{"compound": "cubic TiRu3", "space_group": "Pm-3m, #221", "method": "WC", "remark": "without LO-TO splitting", "maximum zone-center phonon frequency (no LO-TO splitting) [cm-1]": 243}
{"compound": "Ta3NbNi2", "space_group": "Fmm2", "method": "DFT-r2SCAN", "electronic density of states near the Fermi level (within about 0.4 eV) [states/eV per atom]": 0.876, "maximum phonon frequency at Γ (simulation cell) [cm-1]": 340.3, "enthalpy of mixing ΔH_mix from the I4/mcm end members Ta2Ni and Nb2Ni [meV/atom]": 1.310}
{"compound": "orthorhombic La2O3", "space_group": "Pnma, #62", "method": "DFT-PBEsol", "εs": 36, "expt.": "La2O3 (P-3m1): static permittivity = 30 (approximate value)"}
{"compound": "powellite (CaMoO4)", "method": "DD-r²SCANH", "calculated band gap Eg [eV]": 6.1, "expt.": "band gap = 3.79 eV (tetragonal scheelite, powder, UV-vis diffuse reflectance)"}
{"compound": "In2Al2N3As", "space_group": "Cm", "method": "BEEF-vdW", "electronic density of states near the Fermi level (within about 0.2 eV) [states/eV per atom]": 0.080}
{"compound": "tetragonal MgMnSi", "space_group": "P4/nmm, #129", "method": "rVV10", "remark": "not the ground state", "single-crystal elastic constant C13 [GPa]": 53.48, "single-crystal elastic constant C33 [GPa]": 172.5, "single-crystal elastic constant C44 [GPa]": 47.28, "largest single-site spin moment (m_max) [μB]": 1.835, "Poisson's ratio (Voigt–Reuss–Hill average)": 0.263}
{"compound": "tetragonal VNi2Si2", "space_group": "P4/mbm, #127", "method": "DFT-PBEsol", "lowest zone-center optical phonon frequency (negative if imaginary) [cm-1]": 97.51, "ρph(300 K) in the ab plane [micro-ohm cm]": 56.16, "c-axis ρe-ph at 300 K [micro-ohm cm]": 27.22, "electron-phonon coupling parameter": 0.490, "mean free path of electrons at 300 K [nm]": 4.083}
{"compound": "rhombohedral ScIn3Se6", "space_group": "R3, #146", "method": "SevenNet-l3i5 (machine-learned potential)", "lowest zone-center optical phonon frequency (negative if imaginary) [cm-1]": 37.00}
{"compound": "BaIr2Cu", "space_group": "R3m", "system": "-1.2% biaxial strain in the (0001) plane", "method": "r²SCAN+SOC", "electronic density of states near the Fermi level (within about 0.2 eV) [states/eV per atom]": 0.981, "mean magnitude of the group velocity on the Fermi surface [10⁵ m/s]": 2.582, "energy difference ΔE with respect to the unstrained lattice [meV/atom]": 7.639, "direction-averaged in-plane stress σip (positive for tension) [GPa]": -4.567}
{"compound": "CsO4Br", "space_group": "I41/amd", "method": "DFT-HSE06", "cell parameter a [Å]": 5.831, "lattice parameter c [Å]": 15.01, "mass density [g/cc]": 3.604, "⟨dNN⟩ [Å]": 1.883, "mean Br–neighbor distance (4 nearest neighbors) [Å]": 1.609, "expt.": "a = 5.751, c = 14.821 Å (diffraction)"}
{"compound": "rhombohedral ScGaZnO4", "space_group": "R3m, #160", "method": "DFT-HSE06", "calculated band gap Eg [eV]": 4.2}
{"compound": "monoclinic Ta10NbV", "space_group": "C2/m, #12", "method": "PET-OMat-S (machine-learned potential)", "remark": "without LO-TO splitting", "maximum zone-center phonon frequency (no LO-TO splitting) [cm-1]": 190}
{"compound": "tetragonal LiAgSO4", "space_group": "I-4, #82", "method": "r²SCAN+D3(BJ)", "calculated lowest direct bandgap [eV]": 3.798}
{"compound": "tetragonal BaVN2", "space_group": "P4/nmm, #129", "method": "HISS", "volume per atom [Å^3/atom]": 15}
{"compound": "rhombohedral CaCd2ZnSe4", "space_group": "R3m, #160", "method": "r²SCAN+rVV10", "calculated lowest direct bandgap [eV]": 1.259}
{"compound": "hexagonal Pd6Ge2Si", "space_group": "P-6, #174", "method": "MACE-MPA-0 (machine-learned potential)", "volume per atom [Å^3/atom]": 15}